Calculated properties

Compound & Space group & Case & expt. & Method & Result \\
\hline
Hg2AsF & R3m & at 1 GPa & - & GGA-PBE & relative volume change -3.906 % \\
half-Heusler GdNiSb & - & - & - & LAK & maximum site-projected spin moment 6.812 μB \\
orthorhombic PdSn & - & - & volume = 18.74 Å³/atom (diffraction) & GGA-PBEsol & volume per atom 19.0 Å³ per atom \\
Ga3Sb2As & Imm2, no. 44 & - & - & GGA-PBEsol & theoretical density 5.502 g/cm^3; average nearest-neighbor distance ⟨dNN⟩ 2.522 Å; a-axis lattice constant 4.226 Å; b 12.66 Å; c 5.954 Å; ⟨d⟩ from the Sb site to its 4 NNs 2.637 Å \\